DFT results

According to DFT-PBEsol, WMo2Ni in R-3m has a volume of 14.5 Å³/atom.
At the PBEsol+U+SOC level, gadolinium niobate in C2/c (biaxially strained by +2% in the (001) plane) shows a largest spin moment on one atom of 6.808 μB and a largest orbital moment on one atom, in size of 0.008 μB.
At the DFT (r2SCAN) level, Hf2AlO in P63/mmc shows a density of states within about 0.2 eV of the Fermi level of 0.459 states/eV per atom, a shear modulus (Hill average) of 96.96 GPa, a Young's modulus (Hill average) of 242.2 GPa, an elastic constant C11 of 289.5 GPa, an elastic constant C12 of 78.01 GPa and an elastic constant C13 of 117.3 GPa.
At the DFT (r2SCAN) level, Cs₂RbScF₆ (cesium rubidium scandium fluoride) in Fm3̄m shows an energy of formation of -3.57 eV/atom.
According to DD-RSH-CAM, Hf3Pt2NiSi3 in P3m1 has a theoretical band gap of 1.01 eV.
According to DFT-PBEsol, BiBaSe₂F in P4/nmm (+1% uniaxial deformation along [110]) has a volume of 26.7 Å³/atom.
According to hybrid DFT (HSE06), MnGa2Se4 in I-4 has a lattice constant a of 5.744 Å, a lattice constant c of 10.85 Å, a density of 4.732 g/cm³, a mean distance to the nearest neighbour of 2.443 Å, a shortest distance from Ga to its first shell of neighbours of 2.422 Å and a longest distance from Ga to its first shell of neighbours of 2.423 Å. In experiments on MnGa2Se4 (I-4), a = 5.676, c = 10.76 Å (diffraction).
According to DFT-PBEsol, Ta₂Ni₃ intermetallic in P4/nmm (biaxially strained by +0.5% in the (001) plane) has a density of states within about 0.2 eV of the Fermi level of 0.497 states/eV per atom, an energy relative to the unstrained cell of 0.735 meV/atom and a mean in-plane stress, positive in tension of 1.832 GPa.
According to HSEsol, Zr₆N₆TeS₂ in P3̄1m has a theoretical smallest direct gap of 1.040 eV.
According to MACE-MPA-0 (machine-learned potential), FeMn2Pt3 in P3m1 (remark: not the ground state) has a lowest optical phonon at the zone centre (negative if imaginary) of 39.08 cm⁻¹.
According to hybrid DFT (HSE06), FeSi₅ (iron silicide) in I4/mcm (at the lattice parameters of FeGa₅) has a density of states within about 0.4 eV of the Fermi level of 0.281 states/eV per atom, a spin polarisation near the Fermi level of 37.99 % and a largest spin moment on one atom of 2.986 μB.
At the DFT (r2SCAN) level, NaAgGaAlO4 in C2 shows an energy relative to the I-4 order with 100% unlike pairs of -2.042 meV/atom.
At the DFT-PBEsol level, FePd₂Au intermetallic in P4/mmm (parallel magnetic moments) shows a lattice constant a of 2.765 Å, a lattice constant c of 7.581 Å, a density of 13.34 g/cm³ and a mean distance to the nearest neighbour of 2.642 Å.
According to r²SCAN+D3(BJ), ordered GaCl₀.₅Br₂.₅ in Pm has an energy of formation of -1.08 eV/atom.
According to hybrid DFT (HSE06), Cs₂MgH₄ (cesium magnesium hydride) in I4/mmm has an elastic constant C33 of 22.07 GPa, an elastic constant C44 of 7.18 GPa, a Poisson's ratio (Hill average) of 0.194, a longitudinal speed of sound in a polycrystal of 2.942 km/s, a transverse speed of sound in a polycrystal of 1.813 km/s and an elastic Debye temperature of 220.2 K.
According to DFT-PBEsol, Y₆As₂SbBi₃ in C2/m (under 1 GPa pressure) has a density of states within about 0.4 eV of the Fermi level of 0.188 states/eV per atom.
At the DFT-PBEsol level, Sr₂RuFeO₆ (strontium ruthenium iron oxide) in C2/m (-0.5% uniaxial deformation along [100]) shows a net moment of 0.56 μB/atom.
According to hybrid DFT (HSE06), ordered Sr₀.₅Ca₀.₅PdAl₂Si in C2 has an energy of formation of -0.63 eV/atom.
According to PET-OMAD-S (machine-learned potential), ordered NaTlAs₀.₇₅P₀.₂₅ in P1 has a volume of 27.6 Å³/atom.
At the DFT-PBEsol level, IrMoO₅ (iridium molybdenum oxide) in Pmma shows an energy of formation of -1.37 eV/atom.
At the DFT-PBEsol level, LiCd₂GaS₄ (lithium cadmium gallium sulfide) in I4̄2m shows a volume of 22.2 Å³/atom.
According to AM05, titanite-type CaGe2O5 in C2/c has a hole mass (harmonic mean over directions) of 2.551 m_e.
According to mTASK, a 2D form of Ga₂Si₂P₃Br₃ (remark: doubtful) has an ionization energy of 6.22 eV.
At the DFT (r2SCAN) level, Fe₂Rh₃Pt₂Ni intermetallic in Pmm2 shows a spin polarisation near the Fermi level of -20.45 % and a largest spin moment on one atom of 3.233 μB.
At the r²SCAN+D3(BJ) level, C3H6N8 in P-1 (at 1 GPa) shows a lowest optical phonon at the zone centre (negative if imaginary) of 57.79 cm⁻¹.
According to MACE-MPA-0 (machine-learned potential), PbZn₆Te₇ (lead zinc telluride) in R3m has a volume of 32.0 Å³/atom.
According to DFT-PBEsol, ramsdellite titanium dioxide in Pnma (+1.5% uniaxial deformation along [010]) has a hole mass (harmonic mean over directions) of 1.669 m_e, an energy relative to the unstrained cell of 2.620 meV/atom and a uniaxial stress, positive in tension of 4.917 GPa. In the lab, unstrained TiO2 (anatase, I41/amd) shows a hole mass of 0.8 m_e (298 K).
At the hybrid DFT (HSE06) level, Sr2CrTaO6 in P4/mbm (spins alternating (100) planes) shows a net moment of 0.00 μB/atom.
According to rMS-RPBEl, Y4Hf3 in I4/mmm (remark: doubtful: the average over energy may be far from the value at the Fermi level itself, and can even change the other way) has a density of states within about 0.2 eV of the Fermi level of 1.558 states/eV per atom.
According to HSE03, ScTi₂N₃ (scandium titanium nitride) in P3̄m1 has a theoretical band gap of 0.00 eV.
At the DFT (LDA) level, CoIr₃Ge₂ (cobalt iridium germanide) in P6̄m2 (under 8 GPa pressure) shows a density of states within about 0.2 eV of the Fermi level of 0.609 states/eV per atom.
At the TM level, Y₃SiC in Pm3̄m shows a density of states within about 0.2 eV of the Fermi level of 0.428 states/eV per atom.